crystal  symmetry  system  functional  remark  ionization potential [eV]  measured
Al3BP4  -  2D slab  GGA-PBEsol  -  5.36  -
β-Li2SO4  P21/c  (100) surface, 8.1 Å film  GGA-PBE  -  7.17  -
Hg4S2SeTe(010) slab  Cm, No. 8  d_slab = 8.6 Å  DFT-LDA  -  5.39  -
CdI2  R3m  sheet, 2 layers  DFT-LDA  -  6.45  -
HfSnS4  C2/m, No. 12  2D slab, number of layers: 1  GGA-PBE  -  6.53  -
Hf3Se5Te  R3, No. 146  2D slab, N = 2 layers  DFT-LDA  doubtful  5.37  -
zinc-blende GaAs  F-43m  (110) surface, 12.2 Å film  GGA-PBEsol  -  4.91  ionisation energy = 5.56 eV ((110) face)
InGa2Al2As5(11-20) slab  R3m, No. 160  d_slab = 4.1 Å  GGA-PBEsol  -  5.39  -
Si2N2O (disilicon dinitride oxide)  -  (010) thin film, thickness t ≈ 8 Å  HSE06@PBE  -  7.50  -
2H-SnS2  P-3m1  sheet, 4 layers  optB88-vdW  -  6.97  SnS2 (P-3m1): ionisation energy = 6.44 eV (single crystal, 300 K, slight surface contamination, possible band bending, XPS)
NaBiS2 (sodium bismuth sulfide)  Fdd2, No. 43  (100) surface, d_slab = 4.1 Å  GGA-PBE  -  4.94  -
HgZnS2(11-20) slab  P3m1, No. 156  d_slab = 3.9 Å  GGA-PBEsol  -  6.10  -
In2O3  C2/m  (100) surface, 19.3 Å film  PBE0+D3(BJ)  -  7.86  In2O3 (Ia-3): ionisation energy = 8.15 eV
Si3GeSn2(100) slab  I-4m2, No. 119  6.2 Å film with H-terminated surfaces  GGA-PBEsol  -  4.59  -
TaWN2(11-20) slab  P3m1, No. 156  d_slab = 6.1 Å  GGA-PBEsol  -  3.96  -
MgP2SnS6  -  sheet  HSE  -  6.17  -
WMoSe3Te  Pmn21, No. 31  2D slab, N = 2 layers  HSE06@PBE  doubtful  5.39  -
WMoS4  C2/m  sheet, 1 layer  DFT-LDA  -  6.05  -
Sb4SSe3Te2  Cm  sheet, 2 layers  r2SCAN+rVV10  doubtful  5.78  -
Si2CN4(100) slab  Aea2, No. 41  d_slab = 5.5 Å  optB88-vdW  -  6.56  -
HfSnO4(010) slab  Cmmm, No. 65  d_slab = 13.8 Å  HSE  -  8.55  -
Sr2ScVO6  I4/m  (100) surface, 8.3 Å film  DFT-LDA  -  6.06  -
hexagonal sodium antimonide(0001) slab  -  d_slab = 14.2 Å  revTPSS  -  2.77  Na3Sb (P63/mmc): ionisation energy = 3.1 eV (film, effective photoemission threshold of photocathode)
rhombohedral germanium telluride(11-20) slab  -  d_slab = 6.2 Å  GGA-PBE  -  4.70  -
In2Al2BAs5(010) slab  Cm, No. 8  d_slab = 6.0 Å  HSE06@PBE  -  5.43  -
MoS2  -  sheet  DFT-LDA  -  6.17  -
Pt3Se5S  R3  sheet, 1 layer  DFT-LDA  doubtful  6.10  -
AlIn4GaSe6  -  2D slab  LAK  doubtful  6.19  -
In2NP(110) slab  Pmc21, No. 26  d_slab = 13.3 Å  GGA-PBEsol  -  5.23  -
Y2CH2(11-20) slab  P-3m1, No. 164  d_slab = 7.3 Å  revPBE  -  2.22  -
wurtzite MgSe  P63mc  (10-10) surface, 18.3 Å film  PBE+D3(BJ)  -  6.20  -
Bi3SbSeSTe4  -  2D slab  DFT-LDA  doubtful  5.36  -